PET-OMAD-S (machine-learned potential) run on NaMg14Nb (space group P-6m2, #187), +1.5% biaxial strain in the (11-20) plane finished: average volume per atom = 22.5 Å³ per atom
PET-OMat-S (machine-learned potential) run on Mn4N (space group Pm-3m), -1.2% biaxial strain in the (111) plane finished: strain energy = 3.938 meV/atom, average in-plane stress (σxx + σyy)/2 (tensile > 0) = -5.118 GPa
HSE06@PBE run on mercuric oxide (space group P3_221, #154), +0.75% biaxial strain in the (0001) plane finished: calculated min. direct gap = 2.412 eV
GGA-PBEsol run on Cs2AgSbI6 (space group P4/mmm), +3.6% biaxial strain in the (100) plane (remark: doubtful) finished: strain energy = 11.54 meV/atom
AM05 run on vanadium disulfide (space group Pbcn, #60) (remark: doubtful: it includes the strain energy of another functional's geometry) finished: energy difference ΔE with respect to the P42/mnm phase = -61.01 meV/atom
rSCAN run on BiSbSeTe2, sheet, +1% biaxial strain in its plane finished: calculated min. direct gap = 1.183 eV
GGA-PBE run on SnReS3Se (space group P3m1, #156) finished: density of states at the Fermi level = 0.405 states/eV per atom, spin polarization ratio near the Fermi energy = 66.16 %, maximum spin magnetic moment on a single atom = 0.812 Bohr magnetons
PBE+U run on SrLaFe4O7 (space group C2, #5) finished: average volume per atom = 14.7 Å³ per atom
GGA-PBEsol run on Al2PAs (space group F-43m, #216) finished: ΔE relative to the P-4m2 configuration = 1.455 meV/atom, mh* (harmonic average over directions) = 0.278 m0
PBE+D3(BJ) run on Sb2Te3 (space group R-3m), +1.5% uniaxial strain along [11-20] (remark: without LO-TO splitting) finished: highest Γ-point phonon frequency = 166 cm^-1 [measured: unstrained Sb2Te3 (rhombohedral, R-3m): highest zone-centre phonon = 165 cm⁻¹ (Raman spectroscopy)]
GGA-PBE run on corundum-type In2O3 (space group R-3c) finished: lattice parameter a = 5.566 angstrom, cell parameter along the c axis = 14.73 angstrom, ρ = 7.000 g/cm^3, nearest-neighbor distance averaged over all atoms = 2.152 angstrom, minimum In–neighbor distance d_min = 2.152 angstrom [measured: a = 5.478, c = 14.51 Å (rhombohedral), density = 7.31 g/cm³ (rhombohedral)]
HSE06@PBE run on smithsonite (zinc carbonate) finished: calculated band gap = 5.84 eV